DFT results

Crystal  Space group  experiment  Functional  Calculated bandgap [eV]
Bi6IrO12  R-3, #148  -  DFT-HSE06  1.48
Cs3SbSe3  P2_13, #198  -  DFT-HSE06  3.09
SrSn4Se6  P1, #1  -  DFT-HSE06  1.38
Li4CrF7  F-43m, #216  -  DFT-HSE06  5.68
Li2Ge3Br8  C2/m  -  DFT-HSE06  3.27
Ag7S2BrCl2  Imm2, #44  -  DFT-r2SCAN  0.83
SrSiN2  C2/c, #15  SrSiN2 (P21/c): optical gap = 4.2 eV (roughly, at an unstated temperature)  DFT-r2SCAN  2.83
Li2HgSnF8  Cmmm, #65  -  DFT-HSE06  4.80
Mn2Nb3VO12  Pc, #7  -  DFT-HSE06  2.37
PdAsS  P2_13, #198  -  DFT-HSE06  0.00
ZrNb3(PO4)6  R3, #146  -  DFT-HSE06  0.93
Ga2ZrBr6  P2_1/c, #14  -  DFT-HSE06  2.81
CsK2CoH6  R-3  -  DFT-HSE06  4.27
Ca4BiAsI2  P2/m, #10  -  DFT-HSE06  1.49
SrLaCuTe2S  Cmcm, #63  -  DFT-HSE06  1.28
Sr2Mg12Au7  P-6  -  DFT-r2SCAN  0.00